Simulation summary

- trigonal ScAlN2 (P3m1): GW (G₀W₀@PBE) calculated Eg (direct) 4.529 eV
- GaP (P63mc), on the lattice of GaAs: PBE0 calculated Eg (direct) 2.081 eV; vs experiment: GaP (P63mc): band gap 2.19 eV (nanostructure, film, 10 K, photoluminescence excitation)